Simulation summary

Calculations on rock salt TaN with LDA yield an average volume per atom of 10.4 Å^3/atom. When TaN (P6/mmm) is measured, the volume is 11.28 Å³/atom (diffraction).
Calculations on Y3In2N5 (space group R-3m) with MACE-MPA-0 (machine-learned potential) yield a polycrystalline shear modulus in the Voigt-Reuss-Hill approximation of 79.83 GPa, a polycrystalline Young's modulus (Hill) of 202.5 GPa, an elastic tensor component C11 of 279.2 GPa, an elastic tensor component C12 of 95.05 GPa, an elastic tensor component C13 of 75.75 GPa and an elastic tensor component C33 of 262.6 GPa.
Calculations on low quartz (SiO2) (+1% biaxial strain in the (0001) plane) with GGA-PBEsol yield an effective mass of electrons of 0.50 mₑ. Experimentally, SiO2 (amorphous) has an electron mass of 0.5 m_e (film, tunnelling effective mass, thermally grown thin oxide, Fowler-Nordheim tunnelling).
Calculations on Li8SnO6 (space group R-3) with HSE yield a calculated bandgap of 5.84 eV.
With GGA-PBEsol, we obtain for Sr2ZrNbO6 (space group P4/mmm) an average volume per atom of 13.6 Å^3/atom.
Calculations on LaZn3PAs2 (space group P-6m2) with PET-MAD-S 1.6 (machine-learned potential) yield a lowest zone-centre optic mode frequency (negative when imaginary) of 37.87 1/cm.
Calculations on orthorhombic perovskite LaMnO3 (-1.6% biaxial strain in the (001) plane) with r²SCAN yield a longest La–neighbour distance in the first coordination sphere of 2.853 Å and an ε_⊥ (normal to the (001) plane) of 1.477 %.
With PET-MAD-S 1.6+D3(BJ) (machine-learned potential), we obtain for ordered W0.5Mo0.5SSe (space group P3m1) (-4.5% biaxial strain in the (0001) plane) a strain energy per atom of 63.92 meV/atom and an avg. in-plane stress (+ = tension) of -12.41 GPa.
Calculations on As2SeTe2 (space group R-3m) with PBE+D3(BJ) (remark: without LO-TO splitting) yield a highest-frequency Γ mode without LO–TO splitting of 219 1/cm.
Calculations on ZrTaSi4 (space group C2/m) with LAK yield a DOS within ~0.4 eV of E_F of 0.359 states/eV per atom.
Calculations on ordered Mg0.4Cd0.2Zn0.4Te (space group Imm2) (-0.75% biaxial strain in the (010) plane) with LDA yield a calculated bandgap of 1.37 eV.
With PET-OMat-S (machine-learned potential), we obtain for Co2AuIn2 (space group P3m1) (remark: without LO-TO splitting) a highest-frequency Γ mode without LO–TO splitting of 234 1/cm.
Calculations on a 2D form of GeBiSbTe4 (-0.5% biaxial strain in its plane) with GGA-PBEsol yield a strain energy per atom of 0.450 meV/atom and an avg. in-plane σ_2D (tension > 0) of -0.580 N/m.
Calculations on MgCu2VO4 (space group P-6m2) (-1.5% biaxial strain in the (0001) plane) with PET-OMAD-S (machine-learned potential) yield an average volume per atom of 10.9 Å^3/atom.
With MACE-MPA-0 (machine-learned potential), we obtain for NiPb3P4 (space group I-42m) an elastic tensor component C44 of 6.85 GPa.
Calculations on InGaAs2 (space group P3m1) (-0.75% biaxial strain in the (11-20) plane) with PET-OMat-S+D3(BJ) (machine-learned potential) (remark: without LO-TO splitting) yield a highest-frequency Γ mode without LO–TO splitting of 246 1/cm.
With HSE, we obtain for Bi2ScAlO6 (space group P-6m2) a calculated bandgap of 2.27 eV.
With GGA-PBEsol, we obtain for Ga5PAsSb3 (space group R3m) a volumetric mass density of 5.309 g/cm3, an average distance from each atom to its closest neighbor of 2.499 Å, a length of lattice vector a of 4.169 Å, a unit-cell parameter c of 51.11 Å and a mean Ga-site bond distance (CN = 4) of 2.556 Å.
With PBE+D3(BJ), we obtain for zinc blende MgS (+1.5% uniaxial strain along [111]) (remark: without LO-TO splitting) a highest-frequency Γ mode without LO–TO splitting of 340 1/cm. In the lab, unstrained MgS (Fm-3m) shows a highest zone-centre phonon of 240 cm⁻¹ (infrared spectroscopy).
Calculations on Ga6SbBi5 (space group Pmm2) (+1.6% uniaxial strain along [100]) with MACE-MPA-0 (machine-learned potential) yield an average volume per atom of 32.3 Å^3/atom.
Calculations on AuAg7InGa (space group Pm) with MACE-MPA-0 (machine-learned potential) yield a lowest zone-centre optic mode frequency (negative when imaginary) of 29.50 1/cm.
With PW91, we obtain for Ba2LaTaO6 (space group R-3) (+1.5% biaxial strain in the (0001) plane) an effective mass of electrons of 0.81 mₑ.
With PET-OMAD-S (machine-learned potential), we obtain for WMoIrO9 (space group P4mm) (at 12 GPa) an average volume per atom of 12.9 Å^3/atom.
With GGA-PBEsol, we obtain for Ti3MoSi3Ge (space group Pm) (-2% uniaxial strain along [100]) (remark: doubtful: it relaxed to a cell whose proportions differ from the given one's by over 8%) a calculated bandgap of 0.00 eV.
Calculations on a 2D form of ZrPtS2Se2 (+0.75% uniaxial strain in its plane, at right angles to a shortest lattice vector) with GGA-PBE yield a length of lattice vector a of 3.688 Å, a b-axis lattice constant of 6.095 Å, an average distance from each atom to its closest neighbor of 2.492 Å, a vertical distance between the top and bottom atoms of 3.303 Å, a minimum first-shell distance around Zr of 2.507 Å and a longest Zr–neighbour distance in the first coordination sphere of 2.772 Å.
Calculations on GeBi2Sb2Te7 (space group P3m1) (-3% biaxial strain in the (0001) plane) with HSE06@PBE yield a calculated bandgap of 0.31 eV.
Calculations on GeSi13 (space group R3m) (+2.4% biaxial strain in the (0001) plane) with GGA-PBEsol yield a strain energy per atom of 14.81 meV/atom and an avg. in-plane stress (+ = tension) of 4.732 GPa.
With GGA-PBE, we obtain for sinoite (Si2N2O) a longest Si–neighbour distance in the first coordination sphere of 1.742 Å.
Calculations on Sb2As2Se3Te3 (space group Pm) (-1.2% uniaxial strain along [100]) with PET-OMAD-S+D3(BJ) (machine-learned potential) yield an average volume per atom of 25.6 Å^3/atom.
With PET-OMAD-S (machine-learned potential), we obtain for In4Al2P5As (space group Pm) (remark: without LO-TO splitting) a highest-frequency Γ mode without LO–TO splitting of 415 1/cm.
With GGA-PBEsol, we obtain for ordered Sr0.5Ca0.5O (space group R-3m) (+2.4% uniaxial strain along [0001], other dimensions held) a hole eff. mass (directional harmonic avg.) of 0.817 mₑ.
Calculations on CoNi2Cu (space group R3m) (+2.4% uniaxial strain along [11-20], other dimensions held) with GGA-PBEsol yield a DOS within ~0.2 eV of E_F of 1.127 states/eV per atom, a ⟨v_F⟩ of 2.755 10⁵ m/s, a spin polarization near the Fermi level of -67.61 % and a maximum local spin moment of 1.666 μB.